Simulation summary

Sc₄Te₃Se in Pm3̄m, cubic (Imma ordering, 50% unlike pairs) was studied in PET-MAD-S 1.6 (machine-learned potential), where its volume equals 24.3 Å^3/atom.
Within WC, Ni₅USi₃ in P4/mmm, tetragonal is found to have a near-Fermi-level density of states (DOS, window half-width ≈ 0.2 eV) of 1.669 states/eV per atom and a maximum atom-resolved spin moment of 0.000 μB.
ZrGe₂O₆ in P3̄1m, trigonal was studied in r2SCAN (remark: doubtful), where its conduction-band effective mass equals 0.89 m0.
Rb₃K₃H₄Br₂ in C2, monoclinic was studied in vdW-DF2, where its conduction-band effective mass equals 0.66 m0.
Within HSE06, A-gadolinium sesquioxide (-1.6% (112̄0) biaxial strain) is found to have a maximum atom-resolved spin moment of 6.843 μB.
Within SevenNet-0 (machine-learned potential), cupric sulfate in C2/c, monoclinic is found to have a volume of 13.7 Å^3/atom. Experiment gives CuSO4 (Pnma) a volume of 11.30 Å³/atom (diffraction).
AlRuTi in Amm2, orthorhombic (+3% strain applied along the [001] axis) was studied in LDA+SOC, where its near-Fermi-level density of states (DOS, window half-width ≈ 0.4 eV) equals 1.022 states/eV per atom.
Within MACE-MPA-0 (machine-learned potential), ZnZr₅ in P4/mmm, tetragonal is found to have a heat of formation of -0.08 eV/atom.
Within DD-r²SCANH, Al5GaP5As in Pmm2 is found to have a calculated bandgap of 2.38 eV.
CrMo₃N₄ in R3̄m, rhombohedral was studied in SevenNet-l3i5 (machine-learned potential) (remark: without LO-TO splitting), where its ω_max(Γ) equals 601 1/cm.
Nb₂SB in P6₃/mmc, hexagonal (using the Nb₂SC cell parameters) was studied in PBEsol, where its mean nearest-neighbour distance equals 2.307 Å and its B-site bond length averaged over the 6 nearest neighbours equals 2.229 Å.
Ba2Y2Sn2O in I4/mmm was studied in HSE06, where its calculated bandgap equals 0.00 eV.
Within r²SCAN+D3(BJ), Al₂PAs in R3m, rhombohedral is found to have a calculated bandgap of 1.73 eV.
Within r2SCAN, Pt₂SrO₆ in P3̄1m, trigonal is found to have a bulk modulus B of 100 GPa.
V2CSb in P63/mmc (+4.5% biaxial strain in the (0001) plane) was studied in v2-sregTM, where its near-Fermi-level density of states (DOS, window half-width ≈ 0.2 eV) equals 0.926 states/eV per atom.
Within r2SCAN, VCo3B2 in P6/mmm is found to have a volume of 9.3 Å^3/atom.
wurtzite MgTe in P63mc (+5.4% shear strain between [1-100] and [11-20]) was studied in HSE03, where its conduction-band effective mass equals 0.18 m0.
Cu₃Co in Pm3̄m, cubic was studied in PET-OMat-S (machine-learned potential), where its lowest q = 0 optical phonon frequency ν_opt (minus sign if imaginary) equals 167.2 1/cm.
Mo4GaTe4Se4 in F-43m was studied in PBEsol, where its a-axis lattice constant equals 10.59 Å, its calculated density equals 7.153 g/cc and its mean nearest-neighbour distance equals 2.502 Å. Experiment gives it a = 10.62 Å (diffraction).
Sn₃TiS₄Te₄ in C2, monoclinic (-0.75% (100) biaxial strain) was studied in PBEsol+DMFT, where its largest long-lived d-shell local moment in the paramagnetic state equals 0.000 μB, its largest unscreened (instantaneous) d-shell local moment equals 1.469 μB and its effective mass enhancement equals 1.022.
Within PBEsol, VWHf2C4 in R-3m is found to have a reflectance R at λ = 589 nm of 46.20 %, a n at 589 nm of 2.968, a k at 589 nm of 2.514, a n at 193 nm of 2.177 and a k at 193 nm of 2.152.
Within r²SCAN+rVV10, Al₃Rh₂Ru in P3̄m1, trigonal is found to have a heat of formation of -1.06 eV/atom.
Ga₃In₂As₅ in Imm2, orthorhombic (+3% (001) biaxial strain) was studied in WC, where its calculated bandgap equals 0.00 eV. Experimentally, Ga0.6In0.4As (alloy, F-43m) has a band gap of 0.9 eV (polycrystal, direct, n-type, extrapolated to 0 K, optical absorption).
C₆H₁₆O₁₄ in P1̄, triclinic (-1% (001) biaxial strain) was studied in rVV10, where its a-axis lattice constant equals 6.074 Å, its unit-cell edge length b equals 6.874 Å, its lattice parameter c equals 7.297 Å, its calculated density equals 1.984 g/cc, its mean nearest-neighbour distance equals 1.063 Å and its shortest center-to-vertex distance in the H coordination polyhedron equals 0.984 Å.
Within r2SCAN, KBa2PtO6 in P4/mmm is found to have a calculated density of 6.481 g/cc, a mean nearest-neighbour distance of 2.217 Å, an a-axis lattice constant of 4.245 Å, a lattice parameter c of 8.601 Å and a K-site bond length averaged over the 4 nearest neighbours of 2.122 Å.
Within SevenNet-0 (machine-learned potential), σ-AlTa₂ (-2.4% (001) biaxial strain) is found to have a volume of 16.9 Å^3/atom.
FeMn₂Si in P4/mmm, tetragonal was studied in r2SCAN (remark: doubtful: it relaxed to a cell whose proportions differ from the given one's by over 8%), where its near-Fermi-level density of states (DOS, window half-width ≈ 0.2 eV) equals 0.400 states/eV per atom, its average electron speed at the Fermi level equals 2.296 10⁵ m/s, its spin polarization near the Fermi level equals 5.49 % and its maximum atom-resolved spin moment equals 2.994 μB.
Within r²SCAN+SOC, CuMn₇N₂ in P4/mmm, tetragonal is found to have a near-Fermi-level density of states (DOS, window half-width ≈ 0.2 eV) of 0.561 states/eV per atom, a maximum atom-resolved spin moment of 3.893 μB and a maximum absolute local orbital moment of 0.017 μB.
Within PBEsol, InSeO₃F in P1̄, triclinic is found to have a calculated density of 5.091 g/cc, a mean nearest-neighbour distance of 1.844 Å, an a-axis lattice constant of 4.189 Å, a unit-cell edge length b of 6.463 Å, a lattice parameter c of 6.524 Å and an In-site bond length averaged over the 7 nearest neighbours of 2.284 Å.
Ga₂Au₂HfMg₂ in R3̄m, rhombohedral was studied in PBEsol, where its heat of formation equals -0.46 eV/atom.
Hg₂Cd₂MgTe₅ in Imm2, orthorhombic (+3% (001) biaxial strain) was studied in r2SCAN, where its calculated smallest direct gap equals 0.528 eV.
MnCo2Zn3 in Cmmm (+1% biaxial strain in the (001) plane, other dimensions held) was studied in PBEsol, where its near-Fermi-level density of states (DOS, window half-width ≈ 0.2 eV) equals 0.878 states/eV per atom, its spin polarization near the Fermi level equals -58.67 %, its maximum atom-resolved spin moment equals 2.955 μB, its strain energy equals 2.423 meV per atom and its mean in-plane stress (negative in compression) equals 3.240 GPa.